First-principles data

compound, symmetry, case, functional, remark, result, experiment
Au5Sb, R32, under biaxial strain of -0.8% in the (0001) plane, PBE+D3(BJ), -, D(E) averaged from about 0.2 eV below to about 0.2 eV above EF 0.316 states/eV per atom, -
Hg2MgS2Se, I-4m2, -, rSCAN, -, computed minimum direct band gap 0.701 eV, -
Ba3ZrSn2O9, Cmmm, -, PBE, -, effective mass of electrons 0.29 m_e, -
CaCuPbO4, I4mm, -, PBEsol, -, heat of formation -1.4 eV/atom, -
ordered Si2.5Ge0.5N4, Pm, under biaxial strain of -1.5% in the (001) plane, PET-MAD-S 1.6 (machine-learned potential), -, volume 10 A^3/atom, -
SnCdSeTe, Pm, -, r2SCAN+rVV10, -, heat of formation -0.4 eV/atom, -
PbF2, Fm-3m, +2.4% biaxial strain in the (001) plane, PBE, -, density 7.379 g/cm3; mean nearest-neighbor separation 2.618 Å; shortest Pb nearest-neighbour distance 2.618 Å; longest Pb bond length in the first coordination shell 2.618 Å; strain perpendicular to the (001) plane -2.186 %, "unstrained PbF2 (cubic, fluorite type (C1), Fm-3m): density 7658 kg/m³, or 7.658 g/cm³"
W3SeO12, P4, -, PBEsol, -, heat of formation -1.7 eV/atom, -
InVP2Cl2, Pm, -, LDA, -, magnetic moment per atom 0.3 Bohr magnetons per atom, -
BiVO4, P4/nbm, under uniaxial strain of +1.6% in the [100] direction, r2SCAN, -, energy difference ΔE with respect to the unstrained lattice 1.086 meV/atom; uniaxial stress (tension positive) 1.702 GPa, -
IrPd2NiSi2, P3m1, -, r2SCAN, -, D(E) averaged from about 0.2 eV below to about 0.2 eV above EF 0.352 states/eV per atom, -
ordered Mg0.5Cd0.5WO4, P2, -, revTPSS, doubtful: it includes the strain energy of another functional's geometry, heat of formation -2.1 eV/atom, -
ordered Ba1.5Sr0.5OBr2, Cm, in the unit cell of Ba3SrO2I4, PBE, -, computed minimum direct band gap 3.196 eV, -
ordered InP0.625As0.375, Pm, -, PBE+D3(BJ), -, heat of formation -0.2 eV/atom, -
ordered Al0.5Ga0.5N, P3m1, -, PBE, -, hole effective mass (harmonic mean over directions) 0.664 m_e, -
WC-type NbN, P-6m2, at 6 GPa, PBE, -, volume 11 A^3/atom, NbN (P-6m2) at ambient pressure: volume 10.44 Å³/atom (diffraction)
DyMn4Ge8, I4/mmm, -, PBE, -, lattice constant a 8.848 Å; unit-cell parameter c 5.266 Å, -
PtAl3, P4/mmm, -, PET-OMat-S (machine-learned potential), -, heat of formation -0.5 eV/atom, -
Tl, P63/mmc, -, PBE, -, lattice constant a 3.613 Å; unit-cell parameter c 5.501 Å; density 10.92 g/cm3; mean nearest-neighbor separation 3.452 Å, "a = 3.45, c = 5.514 Å (hcp, form stable below 230 C), density 11.85 g/cm³ (hex)"
SrCaHfPbO6, F-43m, -, revTPSS, doubtful: it includes the strain energy of another functional's geometry, heat of formation -2.4 eV/atom, -
Ni2BiBr, R-3m, at 2 GPa, PBE, -, lattice constant a 3.580 Å; unit-cell parameter c 20.01 Å; density 9.109 g/cm3; mean nearest-neighbor separation 2.647 Å; mean Ni-site bond distance (CN = 6) 2.656 Å, -
SrZn2Ga2, P4/nmm, -, PBEsol, doubtful: it includes the strain energy of another functional's geometry, heat of formation -0.4 eV/atom, -
L10 TiGa, P4/mmm, under biaxial strain of +0.8% in the (001) plane, PBEsol, without LO-TO splitting, highest phonon wavenumber at q = 0 (without LO–TO splitting) 271 1/cm, -
Rb2GdAgI6, Fm-3m, -, PBE+U, -, highest spin moment of any atom 6.870 Bohr magnetons, -